Crystal	Symmetry	Case	measured	Functional	Remark	Result
tetragonal ordered MnIr$_2$In$_{0.5}$Al$_{0.5}$	P4/mmm, No. 123	-	-	DFT-PBEsol	-	C$_{11}$ 384.0 GPa; C$_{12}$ 106.7 GPa; C$_{13}$ 215.0 GPa; C$_{33}$ 273.9 GPa; C$_{44}$ 144.9 GPa; ν$_H$ 0.338
tetragonal Cs$_2$F$_5$In	P4/mmm, No. 123	-	-	r2SCAN+D3(BJ)	-	calculated E$_{gap}$ 5.9 eV
Mn2Ti2CSi2	I4/mmm, #139	on the lattice of Mn2Zr2CSi2	-	DFT-PBEsol	-	C$_{13}$ 31.53 GPa; C$_{33}$ 199.0 GPa; C$_{44}$ 53.96 GPa; maximum atom-resolved spin moment 0.995 Bohr magnetons; ν$_H$ 0.222; longitudinal wave speed c$_L$ in a polycrystal 6.816 km/s
monoclinic N$_3$WY	C2/m, No. 12	-	-	DFT-HSE06	-	cell volume per atom 14 Å³ per atom
rhombohedral PS$_6$SbSn	R3, No. 146	-	-	DFT-PBEsol	-	formation energy from the elements -0.2 eV/atom
tetragonal ordered Mg$_{0.4}$Hg$_{0.6}$Se	I$\bar{4}$m2, No. 119	-	-	DFT-HSE06	-	strong-absorption onset (α = 10 μm⁻¹) 2.462 eV; reflectance at 589 nm 23.36 %; refractive index n (λ = 589 nm) 2.794; 589 nm extinction coefficient 0.434; refractive index n (λ = 193 nm) 2.586; 193 nm extinction coefficient 1.323
trigonal Mn$_3$NbZn$_8$	P3m1, No. 156	external pressure of 10 GPa	-	DFT-r2SCAN	-	dilatation ΔV/V -8.106 %
cubic CuPo	F$\bar{4}$3m, No. 216	-	-	DFT-PBEsol	-	cell volume per atom 27 Å³ per atom
trigonal BeNa$_2$P$_2$Pb	P3m1, No. 156	-1% biaxial strain parallel to (0001)	-	DFT (LDA)	-	E$_{strain}$ 1.877 meV per atom; mean in-plane stress (negative in compression) -1.464 GPa
Pt6GeSi2	Cmmm	-	-	PET-OMAD-S (machine-learned potential)	-	formation energy from the elements -0.6 eV/atom
monoclinic C$_6$H$_2$F$_4$	P2$_1$/c, No. 14	-	volume = 11.81 Å³/atom (173 K, diffraction)	DFT (LDA)	-	cell volume per atom 10 Å³ per atom
tetragonal MoNi$_3$Pt$_4$	I4/mmm, No. 139	external pressure of 6 GPa	-	DFT-r2SCAN	-	unit cell dimension a 3.812 angstrom; c lattice constant 14.62 angstrom; volumetric mass density 16.46 g/cm^3; average nearest-neighbour interatomic distance 2.615 angstrom; shortest Pt nearest-neighbour distance 2.601 angstrom; longest Pt–neighbour distance in the first coordination sphere 2.696 angstrom
monoclinic AuCdKS$_2$	P2/c, No. 13	uniaxial strain ∥ [100]: -0.5%	-	DFT-HSE06	-	conduction-band effective mass 0.41 mₑ
Pb2SeS	P4/mmm	-0.75% biaxial strain in the (001) plane	-	TPSS	-	E$_{strain}$ 1.469 meV per atom; mean in-plane stress (negative in compression) -1.135 GPa
orthorhombic K$_3$O$_4$Sb	Imm2, No. 44	-	-	DFT-HSE06	-	conduction-band effective mass 0.51 mₑ
tetragonal Ni$_2$P$_2$Sr	I4/mmm, No. 139	-	-	SevenNet-l3i5 (machine-learned potential)	-	bulk modulus K 60 GPa
corundum-type Ga$_2$O$_3$	-	-1.2% biaxial strain parallel to (10$\bar{1}$0)	unstrained Ga2O3 (corundum, R-3c): a = 4.982, c = 13.439 Å; unstrained Ga2O3 (α, R-3c): density = 6.44 g/cm³ (X-ray density)	DFT-HSE06	-	c lattice constant 13.30 angstrom; volumetric mass density 6.528 g/cm^3; average nearest-neighbour interatomic distance 1.910 angstrom; shortest O nearest-neighbour distance 1.906 angstrom; longest O–neighbour distance in the first coordination sphere 2.090 angstrom; out-of-plane strain ε$_⊥$ for the (10$\bar{1}$0) orientation 1.006 %
triclinic C$_4$Cl$_4$S$_3$	P$\bar{1}$, No. 2	external pressure of 1.5 GPa	-	GLLB-SC	-	calculated smallest direct gap 3.155 eV
YVNi4	F-43m	-	-	rMS-RPBEl	not the ground state	calculated E$_{gap}$ 0.0 eV
rhombohedral HgPb$_4$S$_5$	R$\bar{3}$m, No. 166	-	-	TASK	-	conduction-band effective mass 0.44 mₑ
TiAg2Al	Fm-3m	on the lattice of TiCu2Al	-	DFT-HSE06	-	D(E) averaged from about 0.2 eV below to about 0.2 eV above E$_F$ 0.350 states/eV per atom; average Fermi velocity 5.957 10⁵ m/s; Voigt–Reuss–Hill shear modulus 64.32 GPa; isotropic Young's modulus in the Voigt–Reuss–Hill (VRH) scheme 179.6 GPa; C$_{11}$ 307.5 GPa; C$_{12}$ 278.7 GPa
orthorhombic CaZn	Pnma, No. 62	-	-	optPBE-vdW	-	D(E) averaged from about 0.2 eV below to about 0.2 eV above E$_F$ 0.817 states/eV per atom
rhombohedral ordered Cd$_{0.4}$Zn$_{0.6}$S$_{0.6}$Se$_{0.4}$	R3m, No. 160	uniaxial strain ∥ [0001]: +0.8%	-	Stillinger-Weber (force field)	-	E$_{strain}$ 0.536 meV per atom; axial stress under uniaxial loading (tensile positive) 0.916 GPa
tetragonal Ge$_2$Pb$_3$Sn	I$\bar{4}$m2, No. 119	-	-	DFT-HSE06	-	D(E) averaged from about 0.2 eV below to about 0.2 eV above E$_F$ 0.182 states/eV per atom
Al4Sb3Se	Cmmm	-	-	DFT-PBEsol	-	formation energy from the elements -0.1 eV/atom
rhombohedral ordered Cd$_{0.6}$Zn$_{0.4}$Se$_{0.4}$Te$_{0.6}$	R3m, No. 160	+6.75% shear, axes [1$\bar{1}$00] and [0001]	-	DFT-PBEsol	-	calculated smallest direct gap 0.290 eV
GaSb-I	-	-1.6% biaxial strain parallel to (001)	-	DFT (LDA)	-	cell volume per atom 28 Å³ per atom
trigonal CGe$_4$Si	P3m1, No. 156	external pressure of 15 GPa	-	DFT-r2SCAN	-	D(E) averaged from about 0.2 eV below to about 0.2 eV above E$_F$ 0.152 states/eV per atom
tetragonal ordered NiPdSb$_{0.5}$As$_{0.5}$	P4mm, No. 99	-	-	DFT-r2SCAN	-	D(E) averaged from about 0.2 eV below to about 0.2 eV above E$_F$ 0.717 states/eV per atom
hexagonal S$_2$Se$_2$TiW	P$\bar{6}$m2, No. 187	-2.4% biaxial strain parallel to (0001)	-	optB88-vdW	-	calculated E$_{gap}$ 0.0 eV
trigonal Ge$_2$SbScTe$_5$	P3m1, No. 156	+2% biaxial strain parallel to (0001)	-	DFT-HSE06	-	calculated E$_{gap}$ 0.6 eV
monoclinic In$_3$La$_2$S$_6$Y	C2/m, No. 12	+2.25% biaxial strain parallel to (010)	-	DFT-HSE06	doubtful	conduction-band effective mass 1.44 mₑ